Simulation summary

## beryllium difluoride (Immm, #71)
r2SCAN meta-GGA results
magnetization M: 0.00 μB/atom

## CsPaF₆ (R3̄, #148)
r2SCAN meta-GGA results
magnetization M: 0.00 μB/atom

## NbBeB (P-6m2)
DFT (PBE) results
magnetization M: 0.00 μB/atom

## EuTaWO₆ (P4mm, #99)
r2SCAN meta-GGA results
bulk modulus B: 222 GPa

## KBa₂SnS₄Cl (I4/mcm, #140)
DFT (PBE) results
crystallographic density Dx: 3.63 g/cm3
energy relative to competing phases: 20 meV/atom
cohesive energy of the solid: 3.94 eV/atom
measured: KBa2SnS4Cl (phase not stated): density 3.924 g/cm³ (calculated from X-ray cell)

## Hf₃Nb₆Se (Cmcm, #63)
r2SCAN meta-GGA results
volume per atom: 19.0 Å^3/atom

## CaAlBO₄ (I4̄, #82)
DFT (PBE) results
formation energy: -2.73 eV/atom

## tau-manganese aluminum
r2SCAN meta-GGA results
highest magnetic moment on any atom: 3.16 μB
saturation magnetization: 0.00 T
magnitude of the spin polarization at the Fermi level: 0.0 %
min(E_non-FM) − EFM: -47 meV per magnetic atom
measured: MnAl (L1_0, P4/mmm): saturation magnetisation 0.704 T; MnAl (τ, P4/mmm): ordered moment 1.94 μB (for Mn)

## La₂BiAs (R3̄m, #166), compare: mixture
DFT-LDA results
volume V calculated within the local density approximation (LDA): 30.92 Å^3/atom
E_form calculated within the LDA: -1.288 eV/atom

## NdMn₆GaGe₅ (Amm2, #38)
r2SCAN meta-GGA results
formation energy: -0.27 eV/atom

## HfWTe (P4/nmm)
r²SCAN+rVV10 results
crystallographic density Dx: 12.53 g/cm3
cohesive energy of the solid: 6.19 eV/atom
N(EF): 0.258 per eV per atom

## WMo2S5 (Cm)
r²SCAN+rVV10 results
crystallographic density Dx: 5.75 g/cm3
energy relative to competing phases: 206 meV/atom
cohesive energy of the solid: 5.18 eV/atom

## RbCdBi (P6₃/mmc, #194)
r2SCAN meta-GGA results
crystallographic density Dx: 5.62 g/cm3
energy relative to competing phases: -79 meV/atom
cohesive energy of the solid: 1.79 eV/atom

## chalcopyrite CuBS₂
r2SCAN meta-GGA results
calculated VBM–CBM gap: 1.95 eV
measured: band gap 3.61 eV (powder, UV-Vis diffuse reflectance)

## NaCuHfS₃ (Cmcm, #63)
r2SCAN meta-GGA results
first-stage gravimetric sulfur release capacity: 3.0 %

## MgAl₂C₃ (P3̄m1, #164)
HSE06 hybrid DFT results
magnetization M: 0.00 μB/atom

## Sc₂Ga₂Te₅ (P3m1, #156)
HSE06 hybrid DFT results
calculated minimum direct band gap: 1.38 eV

## Bi₄Ge₃Te₉ (R3̄m, #166)
r²SCAN+rVV10 results
magnetization M: 0.00 μB/atom

## Sm₂(OH)₃F₃ (Pm, #6)
vdW-DF-cx results
formation energy: -2.81 eV/atom

## KClO4 (P6222), no spin
r2SCAN meta-GGA results
calculated minimum direct band gap: 6.54 eV
measured: KClO4 (Pnma): band gap 6.0 eV (approximate value)

## Li₂RhPb (P4/nmm, #129)
r2SCAN meta-GGA results
magnetization M: 0.00 μB/atom

## CaPb (P4/mmm)
r2SCAN meta-GGA results
crystallographic density Dx: 6.98 g/cm3
energy relative to competing phases: -44 meV/atom
cohesive energy of the solid: 3.11 eV/atom
N(EF): 0.33 per eV per atom

## Th3PaO8 (R-3m)
HSE06 hybrid DFT results
volume per atom: 14.3 Å^3/atom

## Rb₂Fe₄O₇ (P3̄1m, #162)
r²SCAN+U results
formation energy: -1.73 eV/atom

## CaPt (P6₃/mmc, #194)
r2SCAN meta-GGA results
formation energy: -0.65 eV/atom

## PbTh₃O₇ (P2₁/m, #11)
r2SCAN meta-GGA results
clamped-ion permittivity ε∞ computed with the r2SCAN functional: 4.71

## Cs₃Ni₂F₇ (Cmmm, #65)
r²SCAN+U results
formation energy: -2.60 eV/atom

## Na₂Hg₃S₄ (Ibam, #72)
r²SCAN+rVV10 results
volume per atom: 23.8 Å^3/atom

## LiInTeSe (I2₁2₁2₁, #24)
HSE06 hybrid DFT results
calculated minimum direct band gap: 2.40 eV

## NaY2I6 (P312)
r²SCAN+rVV10 results
magnetization M: 0.00 μB/atom

## Si₂NCl₅ (P1̄, #2)
r²SCAN+D4 results
magnetization M: 0.00 μB/atom

## FeCo3Ga (R3m)
r2SCAN meta-GGA results
crystallographic density Dx: 8.70 g/cm3
energy relative to competing phases: 59 meV/atom
cohesive energy of the solid: 4.48 eV/atom
N(EF): 0.59 per eV per atom